{"formula": "thallium vanadium chloride (Tl3VCl5)", "sg": "P63/mcm", "xc": "r²SCAN+rVV10", "calculated band-gap energy [eV]": 1.94}
{"formula": "BaSrBeP2", "sg": "C2/m", "xc": "HSE06", "calculated band-gap energy [eV]": 1.38}
{"formula": "manganese platinum oxide (MnPtO4)", "sg": "I41md", "xc": "r2SCAN", "calculated band-gap energy [eV]": 0.18}
{"formula": "CuAl2PN4", "sg": "Pmn21", "xc": "HSE06", "calculated band-gap energy [eV]": 3.90}
{"formula": "magnesium hafnate (MgHfO3)", "sg": "R3c", "xc": "an optimally tuned hybrid with spin-orbit coupling", "calculated band-gap energy [eV]": 7.90}
{"formula": "radium hafnium fluoride (RaHfF6)", "sg": "Fm-3m", "xc": "PBE0", "calculated band-gap energy [eV]": 9.63}
{"formula": "VClF", "sg": "Pmma", "xc": "r²SCAN+U", "calculated band-gap energy [eV]": 2.39}
{"formula": "yttrium iridium silicide (Y2Ir3Si5)", "sg": "Ibam", "xc": "r2SCAN", "calculated band-gap energy [eV]": 0.00, "experimental value": "band gap = 0 eV (a metal, no gap)"}
{"formula": "Na-Ir-Ga compound NaIr4Ga2", "sg": "P42/mnm", "xc": "r2SCAN", "calculated band-gap energy [eV]": 0.00}
{"formula": "strontium silver arsenide (SrAgAs)", "sg": "P63/mmc", "xc": "HSE06", "calculated band-gap energy [eV]": 0.34}
{"formula": "Cs-Ba-Ca-Bi compound Cs3BaCa2Bi3", "sg": "Pmmn", "xc": "r²SCAN+rVV10", "calculated band-gap energy [eV]": 1.31}
{"formula": "Si3O5F2", "sg": "Ama2", "case": "start: r²SCAN", "xc": "GW (G0W0 from r²SCAN)", "calculated band-gap energy [eV]": 10.56}
{"formula": "K2SrP4O12", "sg": "I-4", "xc": "DD-r²SCANH with spin-orbit coupling", "calculated band-gap energy [eV]": 10.38}
{"formula": "cesium potassium hafnium fluoride (CsKHfF6)", "sg": "P3m1", "xc": "HSE06", "calculated band-gap energy [eV]": 9.20}
{"formula": "lithium mercury rhenium oxide (LiHgReO4)", "sg": "F-43m", "xc": "r2SCAN", "calculated band-gap energy [eV]": 3.00}
{"formula": "actinium aluminum fluoride (AcAlF6)", "sg": "R-3m", "xc": "HSE06", "calculated band-gap energy [eV]": 9.95}
{"formula": "scandium chromium fluoride (ScCrF5)", "sg": "C2/c", "xc": "r²SCAN+U", "calculated band-gap energy [eV]": 2.73}
{"formula": "calcium wolframate (CaWO4)", "sg": "F-43m", "xc": "HSE06", "calculated band-gap energy [eV]": 6.41}
{"formula": "NaAg2F3", "sg": "R-3m", "xc": "HSE06", "calculated band-gap energy [eV]": 1.95}
{"formula": "La-Al compound LaAl", "sg": "Pm-3m", "xc": "r2SCAN", "calculated band-gap energy [eV]": 0.00, "experimental value": "LaAl (Cmcm): band gap = 0 eV (a metal, no gap)"}
{"formula": "Ca7Zr3Sb2O18", "sg": "P3", "xc": "HSE06", "calculated band-gap energy [eV]": 5.57}
{"formula": "LiScSi", "sg": "F-43m", "xc": "HSE06", "calculated band-gap energy [eV]": 1.06}
{"formula": "gadolinium sesquioxide (Gd2O3)", "sg": "Pnma", "xc": "PBE", "calculated band-gap energy [eV]": 2.58, "experimental value": "Gd2O3 (cubic, Ia-3): band gap = 5.4 eV"}
{"formula": "Tl5Se2I", "sg": "I4/mcm", "xc": "HSE06", "calculated band-gap energy [eV]": 1.03}